Computed values

[DFT (PBEsol)] CoAgO₄ (Amm2, orthorhombic): near-Fermi-level density of states (DOS, window half-width ≈ 0.2 eV) = 0.667 states/eV per atom
[CHGNet 0.3.0 (machine-learned potential)] ordered PbS₀.₂Te₀.₈ (I4/mmm, tetragonal): atomic volume = 34.2 Å³/atom
[rev-vdW-DF2] HfSSe (P2/m, monoclinic), +1% uniaxial strain parallel to [001]: atomic volume = 23.8 Å³/atom
[r2SCAN meta-GGA] Sn₆S₅Se (P3̄m1, trigonal) (remark: doubtful: it includes the strain energy of another functional's geometry): heat of formation = -0.40 eV per atom
[vdW-DF-cx] HfTiNbN3 (P-3m1), +3% uniaxial strain along [0001]: near-Fermi-level density of states (DOS, window half-width ≈ 0.4 eV) = 0.405 states/eV per atom
[DFT (PBE)] tungsten dinitride (WN₂) (Fd3̄m, cubic), +1.5% uniaxial strain parallel to [001]: mass per unit volume = 4.453 g cm⁻³, ⟨dNN⟩ = 1.858 angstrom, smallest first-neighbour distance of tungsten = 1.858 angstrom, longest W bond length in the first coordination shell = 1.858 angstrom, avg. transverse strain εT = -0.634 %; vs lab value: unstrained WN2 (hexagonal): density 7700 kg/m³
[MACE-MPA-0+D3(BJ) (machine-learned potential)] ordered Mg₀.₅Zn₀.₅GeO₃ (R3, rhombohedral): Hill shear modulus = 79.17 GPa, modulus of elasticity (Hill average) = 205.9 GPa, c11 = 341.1 GPa, c12 = 141.5 GPa, c13 = 85.25 GPa, c33 = 265.8 GPa
[SevenNet-0 (machine-learned potential)] Sc2AlIn3N6 (P1), at 7.5 GPa: atomic volume = 13.9 Å³/atom
[DFT (PBEsol)] nickeline (NiAs) (P63/mmc), at 7.5 GPa: (V − V0)/V0 = -4.268 %
[optB86b-vdW] ScSi2TaO8 (I-4m2), -2% uniaxial strain along [001]: calculated band gap Eg = 3.61 eV
[DFT (PBEsol)] ordered Sn₀.₅Si₀.₂₅Ge₀.₂₅O₂ (Cmmm, orthorhombic), at p = 2 GPa: longest Si bond length in the first coordination shell = 1.842 angstrom, (V − V0)/V0 = -0.869 %
[r2SCAN meta-GGA] V₂ThH₂ (P6/mmm, hexagonal): atomic volume = 12.7 Å³/atom
[DFT (PBE)] TiCuCsN₂ (P4̄m2, tetragonal): conduction-band effective mass = 0.65 m₀
[HSE06@PBE] ordered Ge₀.₅Si₀.₅O₂ (Pc, monoclinic), +0.5% uniaxial strain parallel to [010]: calculated smallest direct gap = 6.214 eV
[DFT (PBE)] AlBN₂ (R3m, rhombohedral), under biaxial strain of +1% in the (0001) plane: lattice parameter a = 2.895 angstrom, c = 14.03 angstrom, mass per unit volume = 3.221 g cm⁻³, ⟨dNN⟩ = 1.656 angstrom, smallest first-neighbour distance of aluminum = 1.824 angstrom, longest Al bond length in the first coordination shell = 1.888 angstrom
[DFT (PBE)] thallium lead iodide (TlPbI₃) (Pm3̄m, cubic), in the unit cell of CsPbI₃: Hill shear modulus = 4.99 GPa, modulus of elasticity (Hill average) = 13.30 GPa, c11 = 32.32 GPa, c12 = 3.75 GPa, c44 = 2.01 GPa
[DFT (PBEsol)] TaNbNi2Al4 (Cm): smallest first-neighbour distance of nickel = 2.601 angstrom, longest Ni bond length in the first coordination shell = 2.914 angstrom
[rigid-ion Morse (force field)] CrFeO3 (R-3), +2.4% uniaxial strain along [0001]: strain energy = 4.446 meV per atom, axial stress under uniaxial loading (tensile positive) = 6.250 GPa
[rSCAN] wurtzite silicon carbide, under biaxial strain of +0.75% in the (0001) plane: atomic volume = 10.5 Å³/atom; vs lab value: unstrained SiC (P63mc): volume 10.34 Å³/atom (diffraction)
[rev-vdW-DF2] Hf2S2SeTe (Cm), +0.75% shear strain between [010] and [100]: near-Fermi-level density of states (DOS, window half-width ≈ 0.4 eV) = 0.185 states/eV per atom, strain energy = 0.063 meV per atom, shear stress = 0.110 GPa
[WC] Co (Fm-3m): near-Fermi-level density of states (DOS, window half-width ≈ 0.2 eV) = 1.121 states/eV per atom, mean magnitude of the group velocity on the Fermi surface = 3.788 10⁵ m/s, spin polarization near the Fermi level = -69.36 %, largest local spin magnetic moment μ_spin = 1.608 μB; vs lab value: Co (cubic close-packed (fcc), nanocrystalline, Fm-3m): ordered moment 1.8 μB (film, 21.6 nm, for Co, 300 K, SQUID magnetometry)
[rSCAN] Ni₄PdPt (R3̄m, rhombohedral): net magnetization = 0.62 μB/atom
[rev-vdW-DF2] Ta4C3Si (P63/mmc): calculated band gap Eg = 0.00 eV
[r2SCAN meta-GGA] KNaGa2Te4 (I422), +2% uniaxial strain along [110]: atomic volume = 31.4 Å³/atom
[rev-vdW-DF2] AlGaO₃ (R3c, rhombohedral): calculated band gap Eg = 3.52 eV; vs lab value: AlGaO3 (alloy, R-3c): band gap 6.45 eV (film, XPS energy-loss onset)
[DFT (PBE)] aluminum tantalate (AlTaO₄) (Cmc2₁, orthorhombic): atomic volume = 12.2 Å³/atom; vs lab value: AlTaO4 (C2/m): volume 11.73 Å³/atom (diffraction)
[HSEsol] MoSSe (P6̄m2, hexagonal), -1.5% axial strain along [112̄0] at fixed cross-section: calculated band gap Eg = 1.23 eV; vs lab value: MoSSe (P3m1): optical gap 1.68 eV (film, 1 layer, photoluminescence)
[PBE0@PBE] ordered Cs₀.₅Rb₀.₅MgCl₃ (P6̄m2, hexagonal): calculated smallest direct gap = 7.075 eV
[DFT (PBEsol)] InAgEu₆ (P6̄m2, hexagonal): largest local spin magnetic moment μ_spin = 7.048 μB
[DFT (PBEsol)] ordered In₀.₅Ga₀.₅Se (P4/mmm, tetragonal), under biaxial strain of +1.5% in the (001) plane: minimum optical phonon frequency ω_min at the Γ point (imaginary modes negative) = 48.51 cm-1
[MACE-MPA-0 (machine-learned potential)] pyrochlore cadmium pyrotantalate: atomic volume = 13.3 Å³/atom; vs lab value: volume 12.71 Å³/atom (diffraction)
[DFT (PBEsol)] stishovite (SiO2) (P42/mnm) (remark: doubtful: the result may have an error that comes from the set-up or the analysis): Hill shear modulus = 135.8 GPa, modulus of elasticity (Hill average) = 351.4 GPa, c11 = 319.5 GPa, c12 = 282.4 GPa; vs lab value: shear modulus 220 GPa (stishovite, 298 K, Voigt-Reuss-Hill average), Young's modulus 531 GPa (ultrasonic sound velocities), C11 453 GPa (stishovite (rutile structure), 298 K), C12 211 GPa (stishovite (rutile structure), 298 K)